How well do first-principles methods describe C8H22I6N2 (P-1)?

Volume. In the lab it is 13.78 Å³/atom (100 K, diffraction). Calculations give 13.4 Å³/atom with r²SCAN+rVV10.